Computed values

With r²SCAN, we obtain for SeTeW [Pm] ((001) plane strained biaxially by +1%) a calculated band gap E_g of 0.00 eV.

With PBEsol, we obtain for La₃O₉ScTi₂ [P4/mmm] a calculated band gap E_g of 0.00 eV.

Calculations on BiSb [R3m] with PBE+D3 (remark: doubtful: the gap is so narrow that the bands may be crossed or inverted) yield a calculated band gap E_g of 0.03 eV.

In experiments on CdSe4Zn3 (alloy, F-43m), the band gap is 2.46 eV (film, 15 K, photoluminescence). With HSE06@PBE, we obtain for CdSe₄Zn₃ [Cm] (under 12 GPa) a calculated band gap E_g of 2.38 eV.

Calculations on Ga5AlN6 [R3] (-2.4% biaxial strain in the (0001) plane, other dimensions held) with HSE06@PBE yield a calculated band gap E_g of 3.85 eV.

Calculations on GeO₄Si [Cmmm] (under biaxial strain of +2% in the (001) plane, other dimensions fixed) with GW (G₀W₀@PBE) yield a calculated band gap E_g of 4.98 eV.

With PBE, we obtain for Mn₂STe [P6̄m2] (+2.4% shear, axes [112̄0] and [0001]) a calculated band gap E_g of 0.00 eV.

With r²SCAN+rVV10, we obtain for Co2PdPtNi2 [P3m1] (+0.8% uniaxial strain along [0001]) a calculated band gap E_g of 0.00 eV.

With HSE06@PBE, we obtain for KNaPt₄S₃Se₃ [Cm] (under biaxial strain of +1.6% in the (001) plane, other dimensions fixed) a calculated band gap E_g of 1.66 eV.

Measurements on Ag2GeS4Zn (tetragonal, I-42m) find a band gap of 2.5 eV. Calculations on Ag₂GeS₄Zn [I4̄] with LDA yield a calculated band gap E_g of 0.79 eV.

In the lab, Cd0.4Zn0.6O (alloy, wurtzite, P63mc) shows an optical gap of 2.95 eV (direct, electrodeposited polycrystalline film, optical transmission). Calculations on Cd₂O₅Zn₃ [Imm2] (in the Mg₂Zn₃O₅ lattice) with AM05 yield a calculated band gap E_g of 0.22 eV.

Measurements on unstrained In4Se3 (Pnnm) find a band gap of 0.65 eV (approximate). Calculations on In4Se3 [Pnnm] (+3.6% biaxial strain in the (001) plane, other dimensions held) with PBE (remark: doubtful: the gap is so narrow that the bands may be crossed or inverted) yield a calculated band gap E_g of 0.12 eV.

Calculations on GeN₄Si₂ [Pm] (+4.5% shear, axes [010] and [100]) with HSE06@PBE yield a calculated band gap E_g of 4.99 eV.

Calculations on CGe₃ [P3m1] (under biaxial strain of +1.6% in the (0001) plane, other dimensions fixed) with r²SCAN yield a calculated band gap E_g of 0.00 eV.

Calculations on Cs2Pb2Cl5Br [Cmmm] with PBE0@PBE yield a calculated band gap E_g of 3.29 eV.

In the lab, Cu2Te (phase not stated) shows an optical gap of 1.04 eV (approximate, optical). With revTPSS, we obtain for cubic Cu₂Te a calculated band gap E_g of 0.00 eV.

Experimentally, unstrained ClNZr (R-3m) has a band gap of 2.5 eV. Calculations on beta-ClNZr ((0001) plane strained biaxially by -3%) with HSE06 yield a calculated band gap E_g of 2.74 eV.

Calculations on Ca2OF2 [Cmmm] (at 4.5 GPa) with HSEsol yield a calculated band gap E_g of 4.53 eV.

With PBE, we obtain for Si₄Ti₃W [Pm] (under 5 GPa) a calculated band gap E_g of 0.00 eV.

With HSE06@PBE, we obtain for Li₂Nb₂O₇Sr [I4/mmm] (under biaxial strain of +2% in the (001) plane, other dimensions fixed) a calculated band gap E_g of 3.50 eV.

When Ga0.75Al0.25As (alloy, F-43m) is measured, the band gap is 1.81 eV (film, 300 K, direct, reflectivity). With GW (G₀W₀@PBE), we obtain for AlAs₄Ga₃ [P4̄m2] ((001) plane strained biaxially by +2%) a calculated band gap E_g of 1.12 eV.

When Br2Mn (P-3m1) is measured, the band gap is 4.4 eV (film, 1 layer, 1.7 K, scanning tunnelling spectroscopy). Calculations on Br₂Mn [C2/m] ((001) plane strained biaxially by +1.6%) with LDA yield a calculated band gap E_g of 1.90 eV.

With r²SCAN, we obtain for As₂Ca₂OSr₂ [Cmm2] ((100) plane strained biaxially by +1%) a calculated band gap E_g of 1.63 eV.

With HSE06@PBE, we obtain for W4S3Se5 [P3m1] (+1% biaxial strain in the (0001) plane) a calculated band gap E_g of 1.12 eV.